Simulation summary

PET-OMat-S (machine-learned potential) gives W$_5$V$_2$ [No. 139] a volume per atom of 15.4 Å^3/atom.

DFT (r2SCAN) predicts that MgGa2SSe3 [P1] (+1% uniaxial strain along [001]) has a volume per atom of 24.8 Å^3/atom.

DFT (r2SCAN) gives C15 NbCo$_2$ [No. 227] a volume per atom of 12.4 Å^3/atom. In experiments on it, the volume is 12.95 Å³/atom (diffraction).

SevenNet-0 (machine-learned potential) gives Y$_3$Co$_7$Ni$_2$ [No. 166] a volume per atom of 14.5 Å^3/atom.

DFT-PBEsol predicts that IrAuS$_4$ [No. 10] (+1.5% (001) biaxial strain) has a volume per atom of 18.7 Å^3/atom.

DFT (r2SCAN) gives K$_2$AgAuSe$_2$ [No. 187] a volume per atom of 27.3 Å^3/atom.

PET-OMAD-S (machine-learned potential) gives Ag$_{10}$AlCd [No. 12] (-1.5% (010) biaxial strain) a volume per atom of 16.5 Å^3/atom.

hybrid DFT (HSE06) gives HfNiSi$_3$ [No. 10] (-0.8% (100) biaxial strain) a volume per atom of 14.5 Å^3/atom.